Calculations on Al replacing Cu in cubic Pt7Cu (Fm-3m, cubic) (1 of 4 replaced) with MACE-MPA-0 (machine-learned potential) yield an energy of substitution of -2.25 eV.

Calculations on a tetragonal VP(110) slab (I41md, tetragonal) (t_film = 13.3 Å) with GGA-PBEsol yield a γ_surf of 2.51 J/m^2.

With GAM, we obtain for a trigonal BaCoO2(10-10) slab (P3121, trigonal) (t_film = 16.4 Å) a vacuum work function of 2.64 eV.

With r²SCAN, we obtain for delafossite AgInO2 (R-3m, rhombohedral) a V/N of 14.8 A^3/atom. In the lab, it shows a volume of 14.63 Å³/atom (diffraction).